- trigonal Co2Si3 in P-3m1: revTPSS calculated band gap 0.0 eV
- monoclinic HCoO2 in P2_1: HSE calculated band gap 3.4 eV
- monoclinic Cs2CaCd2Te4 in C2/m: HSE calculated band gap 2.4 eV
- Rh3AuZn2 in P4/mmm: HSE calculated band gap 0.0 eV
- cubic ScNbFe4 in F-43m: HSE calculated band gap 0.0 eV
- orthorhombic Mg2Sc3TiC2Sn2 in Fmmm: DFT-LDA calculated band gap 0.0 eV
- orthorhombic TaVGe in Fmmm: HSE calculated band gap 0.0 eV
- monoclinic SrRuCdH6 in Cm: DD-PBE0 calculated band gap 4.0 eV
- monoclinic Ba2SrCu3O6 in C2/m, +2.4% (100) biaxial strain, out-of-plane dimension fixed: r²SCAN calculated band gap 0.0 eV
- ZnPbF6 in R-3, +3% uniaxial strain along [1-100], other dimensions held: HSE calculated band gap 4.1 eV
- ilmenite-type MgGeO3 in R-3, -0.5% uniaxial strain along [0001]: ωB97X calculated band gap 11.1 eV [experiment: unstrained MgGeO3 (Pbca): optical gap 5.68 eV (polycrystal, 295 K, diffuse reflectance)]
- orthorhombic Al4NP3 in Amm2, at 12 GPa: WC calculated band gap 0.0 eV
- tetragonal AuPd2Zn in I4/mmm: r²SCAN+rVV10+SOC calculated band gap 0.0 eV
- rhombohedral NbAgCo3Ni in R3m: WC calculated band gap 0.0 eV
- tetragonal BeHg2Zn2Se5 in I-4m2, uniaxial strain ∥ [100]: -1.2%: N12-SX calculated band gap 1.3 eV
- tetragonal CuGa3P2S2 in P-4m2: AK13 calculated band gap 1.4 eV